{"formula": "Mn2CoPt2Fe3", "sg": "Amm2", "xc": "GGA-PBEsol", "magnetic moment per atom [μB/atom]": 2.21}
{"formula": "trigonal Ti₆O", "sg": "P3̄1c", "case": "(0001) biaxial strain, ε = +2%", "xc": "SevenNet-0 (machine-learned potential)", "strain energy Es [meV per atom]": 6.195, "mean biaxial stress (tension positive) [GPa]": 3.130}
{"formula": "orthorhombic PF₃", "sg": "Ama2", "xc": "r2SCAN+D4", "conduction-band effective mass [mₑ]": 1.87}
{"formula": "C16H6F4N2O2", "sg": "P21/c", "case": "at 6 GPa", "xc": "DFT-LDA", "remark": "doubtful", "harmonic average of the effective mass of holes over crystal directions [mₑ]": 2.375}
{"formula": "cubic W₆IrRh", "sg": "Pm3̄", "xc": "HISS+SOC", "calculated band-gap energy [eV]": 0.00}
{"formula": "hexagonal LiYbSi", "sg": "P6̄m2", "xc": "r2SCAN meta-GGA", "atomic volume [Å^3/atom]": 20.4}
{"formula": "orthorhombic Au₂Cu", "sg": "Cmcm", "case": "(001) plane strained biaxially by +2%, remaining dimensions unchanged", "xc": "r2SCAN meta-GGA", "average distance from each atom to its closest neighbor [Å]": 2.732, "minimum distance from Au to its nearest neighbors [Å]": 2.724, "longest Au–neighbour distance in the first coordination sphere [Å]": 3.059}
{"formula": "tetragonal Al₇NSb₆", "sg": "I4̄m2", "xc": "r2SCAN meta-GGA", "calculated band-gap energy [eV]": 0.52}
{"formula": "orthorhombic C₂H₆Cl₅TaSe", "sg": "Cmc2₁", "xc": "rVV10", "atomic volume [Å^3/atom]": 17.0}
{"formula": "B2 NiAl", "xc": "PET-OMat-S (machine-learned potential)", "VRH shear modulus G [GPa]": 73.47, "Young's modulus E in the Hill approximation [GPa]": 190.8, "C11 [GPa]": 204.5, "C12 [GPa]": 134.2, "C44 [GPa]": 119.8, "polycrystalline Poisson's ratio ν (Hill average)": 0.298, "experimental value": "shear modulus = 70 GPa (single crystal, aggregate average of measured single-crystal constants), Young's modulus = 184 GPa (single crystal, aggregate average of measured single-crystal constants), C11 = 204.6 GPa (single crystal), C12 = 143 GPa (B2, single crystal, 298 K), C44 = 112.1 GPa (single crystal), Poisson's ratio = 0.313 (298 K)"}
{"formula": "orthorhombic NbRu₄Ge₃", "sg": "Pmmm", "xc": "PET-MAD-S 1.6 (machine-learned potential)", "softest optical mode frequency at q = 0 (negative if unstable) [1/cm]": 73.88}
{"formula": "cubic Sc₃Al", "sg": "Pm3̄m", "xc": "vdW-DF2", "bulk modulus [GPa]": 62}